First-principles data

r2SCAN gives GaSe, doped with 10^16.9 cm⁻³ Cd, grown at 550 °C with anion share 1 a log₁₀ of the free-hole density nh in cm⁻³ of 16.67, a decimal logarithm of the solubility in atoms per cubic centimetre of 16.46 and a dopant supersaturation of 0.137 eV.
PBE-D3 gives PH₃ on the Zn site of Zn-doped MgO(001) at an applied strain of −3% a distance from the adsorption site of 2.87 Å and a vacuum level shift of -0.33 eV.
r2SCAN, with faces that a learned potential relaxed and DFT didn't predicts that HoSF [P4/nmm] has a 5 nm particle formation energy from slabs optimized with a machine learning potential rather than DFT of -3.246 eV atom⁻¹.
r²SCAN gives BaLaF5 [R-3m] a crystal density of 5.43 g/cm3, an energy above the convex hull of competing phases of 49 meV per atom and a cohesive energy per atom of 5.81 eV atom⁻¹.
r2SCAN+rVV10 predicts that Cs₂YbI₂Cl₂ [I4/mmm] has a heat of formation of -2.21 eV atom⁻¹.
r2SCAN+rVV10 predicts that the (10-10) surface of CdSb2O6 [P-31c] has a VBM depth below vacuum of 6.51 eV.
a calculation of effective masses (r2SCAN on HSE06+D3's structure, without spin-orbit coupling) gives Li₂PbO₃ (lithium metaplumbate) [C2/c] a mean hole effective mass mh* of 1.32 m₀, an electron density-of-states effective mass of 0.39 m₀, a m*e along the lightest axis of 0.33 m₀, an electron effective mass in the heaviest direction of 0.46 m₀, an energy separation to the next conduction band at the CBM of 3.91 eV and a DOS effective mass md* for holes of 2.48 m₀.
r²SCAN gives LaThPa₈ [P4/nmm] (remark: the magnetic order is undecided) a net magnetic moment μ of 0.02 μ_B/atom.
PBEsol gives In2O3: In2O3 with 1 N and 2 H added, in charge state −1, structure fe9f9b an energy relative to the initial configuration of -3.92 eV.
r2SCAN+rVV10 predicts that sudburyite (PdSb) [P63/mmc] has a crystal density of 9.31 g/cm3, an energy above the convex hull of competing phases of -28 meV per atom, a cohesive energy per atom of 4.05 eV atom⁻¹ and an electronic density of states at the Fermi level N(EF) of 0.40 per eV per atom. Measurements on it find a density of 9.41 g/cm³ (sudburyite, calculated from X-ray cell).
r²SCAN predicts that Y₂O₂(CN₂) (yttrium dioxymonocyanamide) [P-3m1] has an atomic volume of 13.9 Å3/atom.
evGW0 from r2SCAN gives Mg₇O₆(OH)₂ [P-3m1] a lowest direct quasiparticle bandgap at the evGW₀ level of 8.19 eV.
r²SCAN gives CaFeO₃ (calcium ferrate(IV)) [Imma] (remark: the magnetic order is undecided) a maximum atomic magnetic moment μ_max of 3.13 μB, a Js of 0.85 T, an unsigned degree of spin polarisation at EF of 2 % and an energy gain of the FM state over the most stable alternative spin configuration of 3 meV per magnetic atom. Measurements on CaFeO3 (Pnma) find an ordered moment of 3.5 μB (for Fe, the larger of two Fe moments, in a spiral model, at 15 K, by neutron diffraction, on a powder).
optB86b-vdW gives InSbO4 [P21/c] a crystal density of 6.66 g/cm3. In the lab, InSbO4 (monoclinic) shows a density of 6.89 g/cm³.
r2SCAN+U, scaled to measurement predicts that dolomite (calcium magnesium carbonate) has an Eem(Mn²⁺) from r²SCAN+U of 1.82 eV.
the study of a defect (r2SCAN, against HSE06's band edges) gives an interstitial hydrogen atom (Hᵢ) in NaGe₂N₃ [Cm] a defect formation energy at mid-gap under the most favorable growth conditions of 0.47 eV.